Ge5S3Se2 (Immm) by PET-MAD-S 1.6 (machine-learned potential) => average volume per atom 20.9 Å³ per atom
LaBiCu2O4 (P-3m1) by DFT-HSE06 => average volume per atom 17.6 Å³ per atom
V4O9 (Pnma) by DFT-r2SCAN => average volume per atom 11.6 Å³ per atom; vs lab value: volume 11.76 Å³/atom (diffraction)
UCoGa (P-62m), +1.6% biaxial strain in the (0001) plane by DFT-r2SCAN (remark: doubtful) => average volume per atom 16.9 Å³ per atom